Computed values

We ran r²SCAN on cubic Cd₂PdIn (space group F4̄3m, No. 216) (cell parameters taken from Mg₂PdIn) and found that its average nearest-neighbor distance ⟨dNN⟩ is 2.871 Å and its average distance from the Cd site to its 8 nearest neighbors is 2.871 Å.

We ran GGA-PBE on rhombohedral LaAgO₂ (space group R3̄m, No. 166) and found that its theoretical density is 5.875 g/cm³, its average nearest-neighbor distance ⟨dNN⟩ is 2.152 Å, its cell length a is 3.837 Å, its unit cell dimension c is 18.54 Å and its average distance from the Ag site to its 2 nearest neighbors is 2.054 Å.

When hexagonal ScMn₆GaGe₅ (space group P6̄m2, No. 187) is calculated with GGA-PBE, the cell length a is 5.109 Å and the unit cell dimension c is 8.157 Å.

When orthorhombic TaZn₂ (space group Cmmm, No. 65) is calculated with GGA-PBEsol, the cell length a is 3.749 Å, the lattice constant b is 12.11 Å, the unit cell dimension c is 3.967 Å, the theoretical density is 11.50 g/cm³, the average nearest-neighbor distance ⟨dNN⟩ is 2.725 Å and the minimum first-shell distance around Ta is 2.730 Å.

We ran rev-vdW-DF2 on trigonal SnZr₂WS₈ (space group P3m1, No. 156) and found that its enthalpy of formation is -1.09 eV per atom.

We ran SCAN on Mg2SSe (space group R3m) and found that its volume is 24.2 A^3/atom.

When rhombohedral KSbS₂ (space group R3̄m, No. 166) is calculated with GGA-PBE, the volume is 26.6 A^3/atom.

We ran GGA-PBEsol on tetragonal K₂TaVO₆ (space group P4/mmm, No. 123) (at 4 gigapascals) and found that its volume is 11.6 A^3/atom.

We ran PBE+D3(BJ) on hexagonal W₂SSe₃ (space group P6̄m2, No. 187) (P6̄m2 chemical order, 15% hetero-pairs) and found that its volume is 19.2 A^3/atom.

When SnZnTe2 (space group P-6m2) is calculated with r²SCAN+rVV10+SOC (remark: doubtful), the electron effective mass is 0.45 mₑ.

When trigonal SnSiGe₂ (space group P3m1, No. 156) (at 6 gigapascals) is calculated with rSCAN, the average DOS within approximately ±0.2 eV of the Fermi level is 0.059 states/eV per atom.

We ran SevenNet-l3i5 (machine-learned potential) on monoclinic Ni₂PAs (space group C2/m, No. 12) (under biaxial strain of +0.8% in the (100) plane) and found that its volume is 13.5 A^3/atom.

When cubic ThB₁₂ (space group Fm3̄m, No. 225) is calculated with AM05, the volume is 8.3 A^3/atom.

When rutile-type VF₂ (under biaxial strain of -1% in the (001) plane) is calculated with GGA-PBE, the cell length a is 4.781 Å, the unit cell dimension c is 3.314 Å, the theoretical density is 3.900 g/cm³, the average nearest-neighbor distance ⟨dNN⟩ is 2.079 Å, the minimum first-shell distance around F is 2.079 Å and the distance from F to its farthest first-shell neighbor is 2.107 Å. As measured, unstrained VF2 (P42/mnm) has a density of 3.96 g/cm³ (293 K). As measured, unstrained VF2 (rutile, P42/mnm) has a = 4.8, c = 3.24 Å (X-ray diffraction).

We ran GGA-PBE on orthorhombic Cd₂Sn₂S₂TeSe (space group Pmm2, No. 25) and found that its average DOS within approximately ±0.4 eV of the Fermi level is 0.192 states/eV per atom.

When tetragonal K₂CdF₂Br₂ (space group P4/mmm, No. 123) is calculated with r²SCAN+rVV10, the electron effective mass is 0.43 mₑ.

When InBNP (space group R3m) is calculated with HSE06, the computed Eg is 0.89 eV.

We ran RPBE on Li2AuPtCd4 (space group R3m) (remark: doubtful: it includes the strain energy of another functional's geometry) and found that its enthalpy of formation is -0.29 eV per atom.

When monoclinic InGaO₃ (space group Cm, No. 8) (uniaxially strained by +3% along [001], zero transverse strain) is calculated with LDA, the energy difference ΔE with respect to the unstrained lattice is 8.790 meV/atom and the uniaxial stress σ (positive in tension) is 7.552 GPa.

We ran RPBE on rock-salt HfN (space group Fm-3m) (-3% uniaxial strain along [001]) and found that its computed Eg is 0.00 eV. Measurements on unstrained HfN (Fm-3m) find a band gap of 0 eV (a metal, no gap).

When K2NiF4-type Sr₂TiO₄ (under biaxial strain of +0.75% in the (100) plane) is calculated with r²SCAN, the wavenumber of the lowest-lying optical phonon at the Brillouin zone centre (negative if imaginary) is 110.7 1/cm.

When spinel Y2CdS4 (space group Fd-3m) (-3% biaxial strain in the (001) plane) is calculated with GGA-PBEsol (remark: doubtful), the total (electronic + ionic) dielectric constant is 14.4.

We ran GGA-PBEsol on monoclinic BiPTa₂O₄S₄ (space group Cm, No. 8) and found that its mean first-shell distance ⟨R⟩ for the S site is 2.362 Å.

When orthorhombic ZrTiO₄ (space group Pmmn, No. 59) is calculated with GGA-PBE (remark: doubtful), the harmonic mean of the directional hole effective masses is 1.126 mₑ.